{"formula": "KNaTiO3", "sg": "C2/c", "case": "uniaxial strain ∥ [010]: +1.5%", "xc": "GGA-PBEsol", "volume [Å3/atom]": 14.3}
{"formula": "FeNi5", "sg": "P-3m1", "case": "at 4 GPa", "xc": "GGA-PBE", "volume [Å3/atom]": 10.8}
{"formula": "Y8O8STe3", "sg": "P4/mmm", "case": "at 2 GPa", "xc": "GGA-PBEsol", "volume [Å3/atom]": 17.7}
{"formula": "spinel disodium tungstate", "case": "uniaxial strain ∥ [111]: -4.5%", "xc": "CHGNet 0.3.0 (machine-learned potential)", "volume [Å3/atom]": 14.1, "measured": "unstrained Na2WO4 (Fd-3m): volume = 13.59 Å³/atom (298 K, diffraction)"}
{"formula": "Al4GaP4Sb", "sg": "Cm", "case": "-1.5% biaxial strain in the (001) plane", "xc": "GFN1-xTB (tight binding)", "volume [Å3/atom]": 21.8}
{"formula": "theta-aluminium oxide", "case": "uniaxial strain ∥ [010]: +3%", "xc": "GGA-PBE", "volume [Å3/atom]": 9.8, "measured": "unstrained Al2O3 (C2/m): volume = 9.37 Å³/atom (diffraction)"}
{"formula": "rock-salt niobium(IV) carbide", "sg": "Fm-3m", "xc": "SCAN", "volume [Å3/atom]": 11.1, "measured": "volume = 11.16 Å³/atom (diffraction)"}
{"formula": "ordered PbSe0.5Te0.5", "sg": "Pm", "case": "+3% (010) biaxial strain", "xc": "MS2", "volume [Å3/atom]": 32.2}
{"formula": "Co2AgAu", "sg": "P-6m2", "case": "uniaxial strain ∥ [1-100]: +0.75%", "xc": "MACE-MPA-0 (machine-learned potential)", "volume [Å3/atom]": 14.9}
{"formula": "In2GaAsSb2", "sg": "C2/m", "case": "C2 chemical order, 50% hetero-pairs", "xc": "GGA-PBEsol", "volume [Å3/atom]": 24.4}
{"formula": "iron monoaluminide (FeAl)", "sg": "Pm-3m", "case": "+1.6% (001) biaxial strain", "xc": "EAM (force field)", "volume [Å3/atom]": 13.6, "measured": "unstrained FeAl (Pm-3m): volume = 12.32 Å³/atom (diffraction)"}
{"formula": "WMo2N3", "sg": "P-6m2", "xc": "GGA-PBEsol", "volume [Å3/atom]": 9.9}